HSE06+D3 run on monoclinic C3H9ClSi (P21/m) finished: atomic volume = 11.2 Å^3/atom; vs lab value: volume = 11.72 Å³/atom (157 K, diffraction)
HSE06 run on PbCdSTe (R3m), +1.5% biaxial strain in the (0001) plane finished: atomic volume = 27.5 Å^3/atom